Calculated properties

With r2SCAN+U, we obtain for ZrURa2O6 in Fm-3m a ΔHf of -3.5 eV per atom.
With r2SCAN+rVV10, we obtain for YOHSe in P3m1 a ΔHf of -2.2 eV per atom.
Calculations on CoZrAs in R3m (pH: 7) with a Pourbaix diagram (r2SCAN, with tabulated energies of ions and oxides) yield a Pourbaix decomposition energy at pH 7 and 1.23 V of 5.43 eV per atom, an atomic fraction lost to dissolution or gas evolution at pH 7 and 1.23 V (excluding O and H) of 33 % and a Pilling–Bedworth ratio for the O-containing solids formed at pH 7 and 1.23 V of 1.4.
Calculations on BiB3O6 in C2 with HSE06 with spin-orbit coupling yield a HSE06 band gap including spin-orbit coupling of 4.78 eV, a HSE06 spin-splitting energy ΔE at the VBM of 52 meV, a Rashba parameter at the valence band maximum (HSE06) of 0.44 eV Å, a single-axis spin fraction at the valence band edge in HSE06 of 100 %, an overall proportion of VBM spin polarization along one axis from HSE06 of 100 % and a HSE06 spin splitting at the conduction band minimum of 108 meV. As measured, it has a band gap of 4.55 eV (single crystal).
With r2SCAN, we obtain for RhThSi in I4_1md a mean atomic volume of 21 Å3/atom.
Calculations on MgLiKSi in F-43m with r2SCAN yield a ρ of 1.92 g cm⁻³, a formation energy ΔEcp relative to the most competing phases of 247 meV/atom and an E_coh of 2.15 eV per atom.
Calculations on Li3MoO4(OH) in R3m with r2SCAN+rVV10 yield a ΔHf of -2.1 eV per atom.
With r2SCAN, we obtain for Nb3O6N in Imm2 a calculated minimum direct band gap of 1.81 eV.
With PBE, we obtain for AgPO3 in P4_122 a magnetization M of 0.0 μB per atom.
With r2SCAN, we obtain for Ce2BaO4 in Fd-3m a mean atomic volume of 20 Å3/atom.
With r2SCAN, we obtain for Sc3GeC in Pm-3m a magnetization M of 0.0 μB per atom.
With r2SCAN, we obtain for La3Ba5As6 in P1 a ρ of 5.63 g cm⁻³, a formation energy ΔEcp relative to the most competing phases of 38 meV/atom, an E_coh of 4.27 eV per atom and a DOS at EF of 0.58 per eV per atom.
With PBEsol+DMFT at 600 K with a fixed double counting, we obtain for CoNiS4 in P2/m (double counting: fixed, kelvin: 600) a minimum of the magnetic-ion character at the VBM and at the CBM (DMFT, 0 if gapless or if the gap is set by a wide band) of 0.0 %.
With PBE, we obtain for In2Au4Rb in I4/mcm a ρ of 10.66 g cm⁻³, a formation energy ΔEcp relative to the most competing phases of -4 meV/atom, an E_coh of 2.78 eV per atom and a DOS at EF of 0.30 per eV per atom.
With r2SCAN, we obtain for Mn8LiGe3 in Immm a magnetization M of 0.8 μB per atom.
With r2SCAN, we obtain for InRhLi in P6_3/mmc a magnetization M of 0.0 μB per atom.